Simulation summary

## Pb2Si3Ge (P-6m2)
DFT-PBE results
cell volume per atom: 27.6 Å3/atom

## fluorite-type nickel disilicide
PET-MAD-S 1.6 (machine-learned potential) results
cell volume per atom: 12.9 Å3/atom
experimental value: volume 13.17 Å³/atom (diffraction)

## CaAg (P4/mmm)
PET-OMat-S (machine-learned potential) results
cell volume per atom: 25.8 Å3/atom
experimental value: CaAg (Cmcm): volume 27.22 Å³/atom (diffraction)

## hafnium titanate (P2/c)
PET-MAD-S 1.6 (machine-learned potential) results
cell volume per atom: 12.7 Å3/atom

## GaAlNAs (P3m1)
DFT-PBE results
cell volume per atom: 17.1 Å3/atom

## In2AlBSb2As2 (Cmm2)
PBE+D3(BJ) results
cell volume per atom: 25.8 Å3/atom

## hexagonal delafossite copper scandium oxide
SevenNet-l3i5+D3(BJ) (machine-learned potential) results
cell volume per atom: 12.7 Å3/atom
experimental value: volume 12.78 Å³/atom (11 K, diffraction)

## Hf4CN3 (Pm-3m)
PET-OMat-S (machine-learned potential) results
cell volume per atom: 11.9 Å3/atom

## Bi5Sb3Te3Se3 (Cm)
PET-OMAD-S+D3(BJ) (machine-learned potential) results
cell volume per atom: 29.1 Å3/atom

## CaZnO2 (R-3m)
PET-MAD-S 1.6 (machine-learned potential) results
cell volume per atom: 11.6 Å3/atom

## Te5Se (C2)
MACE-MPA-0+D3(BJ) (machine-learned potential) results
remark: doubtful
cell volume per atom: 29.3 Å3/atom

## In4Sb3As (P-43m)
PBE+D3(BJ) results
cell volume per atom: 33.8 Å3/atom